According to HSE12s, a (11-20)-oriented surface of LaScSe2 (space group R-3m) (15.9 Å slab) (remark: doubtful: it includes the strain energy of another functional's geometry) has a γ_surf of 0.87 J m-2. At the HSE level, strontium zinc oxide (space group P3121) shows a V/N of 15.3 Å³/atom. In experiments on SrZnO2 (Pnma), the volume is 13.90 Å³/atom (diffraction). At the r²SCAN level, Rb2CuAgHfTe4 (space group C222) shows an incompressibility of 22 GPa. At the r²SCAN level, Cr_V in V2CS (space group P63/mmc) (1 of 16 replaced) (remark: doubtful) shows a net μ_spin per cell of 2.735 Bohr magnetons. At the r²SCAN level, Pb_Ga in Ti3Ga2O (space group P4132) (1 of 8 replaced) shows a substitutional energy of 2.20 eV. At the r²SCAN level, neutral V_Sn (6-fold site) in Pd2AuSn4 (space group R-3m) (28-atom supercell, referenced to the pure elements) shows a formation enthalpy of 1.39 eV. At the TM level, a (110)-oriented surface of ordered Hf0.5Zr0.5Ga (space group I41md) (4.1 Å slab) shows a density of states N(E) averaged over approximately E_F ± 0.2 eV of 1.043 states/eV per atom. At the r²SCAN level, Ti_V in VMo2S4 (space group P-1) (1 of 4 replaced) (remark: doubtful: the cells may differ in a second way, such as a distortion that only some of them made, so their differences needn't come from the stated change) shows a density of states N(E) averaged over approximately E_F ± 0.4 eV of 0.351 states/eV per atom. According to r²SCAN+rVV10, neutral V_Ni in HfNi2B2 (space group I4/mmm) (supercell of 25 atoms) has a density of states N(E) averaged over approximately E_F ± 0.4 eV of 0.509 states/eV per atom. At the GGA-PBEsol level, BaSrZnP2 (space group Cmc21) (remark: without LO-TO splitting) shows a highest optical phonon frequency at Γ of 275 cm^-1. At the GGA-PBEsol level, neutral Nb_Sc in Sc3NbO (space group Pm-3m) (supercell of 40 atoms) shows a density of states N(E) averaged over approximately E_F ± 0.4 eV of 0.974 states/eV per atom. At the r²SCAN level, a neutral Ti-on-Sn antisite (site 2 of 3) in TiSn3NbS10 (space group P3m1) (45-atom cell) shows a density of states N(E) averaged over approximately E_F ± 0.4 eV of 0.232 states/eV per atom. According to HSE, a (100)-oriented surface of SrAl2TiO6 (space group C2/c) (7.8 Å slab) has a CBM depth below vacuum of 1.91 eV. According to r²SCAN, Cu_Ir in Ir2ZnAl (space group P4/mmm) (1 of 16 replaced) (remark: doubtful: it includes the strain energy of another functional's geometry) has a substitutional energy of 0.84 eV. At the sX-LDA level, a (11-20)-oriented surface of SrAuP (space group P63/mmc) (6.5 Å slab) shows a CBM depth below vacuum of 3.98 eV. At the HSE level, Co_Si in CrB-type zirconium monosilicide (1 of 12 replaced) shows a density of states N(E) averaged over approximately E_F ± 0.4 eV of 0.352 states/eV per atom. According to r²SCAN+rVV10, ordered Pb2CdO2Br1.5Cl0.5 (space group P1) has a hole effective mass m_h* harmonically averaged over directions of 1.148 m_0 and a ΔE_mix vs. C2/m Pb2CdO2Cl2 and C2/m Pb2CdO2Br2 of 1.265 meV per atom. According to LDA, a free-standing 2D crystal of thiodithiazyl dichloride (space group P21) (2-layer) (remark: doubtful) has a CBM depth below vacuum of 4.43 eV. At the HISS level, a free-standing 2D crystal of AsSeCl (space group P63mc) (1-layer slab) shows a theoretical bandgap energy of 2.45 eV. At the BLYP level, a (0001) film of Ge3N4 (about 8 Å thick) shows a CBM depth below vacuum of 5.02 eV. At the r²SCAN level, a free-standing 2D crystal of antimony trisulfide shows an ionization potential (IP) of 5.50 eV. According to MACE-MPA-0 (machine-learned potential), zirconium disulfide (space group P21/m) has a formation energy from the elements of -1.49 eV/atom. Experimentally, ZrS2 (P-3m1) has a formation enthalpy of -573 kJ/mol, or -1.98 eV/atom (powder, assessed value from the OECD NEA thermochemical review). At the r²SCAN+D3(BJ) level, a (100)-oriented surface of ScZrIn (space group I4mm) (6.6 Å slab) shows a density of states N(E) averaged over approximately E_F ± 0.2 eV of 1.248 states/eV per atom. At the PBEsol+DMFT level, Ba3La6CoCu2 (space group P-31m) shows a largest long-lived d-shell local moment in the paramagnetic state of 0.056 Bohr magnetons, a largest instantaneous d-shell moment m_inst of 1.398 Bohr magnetons and a quasiparticle mass renormalization of 1.009.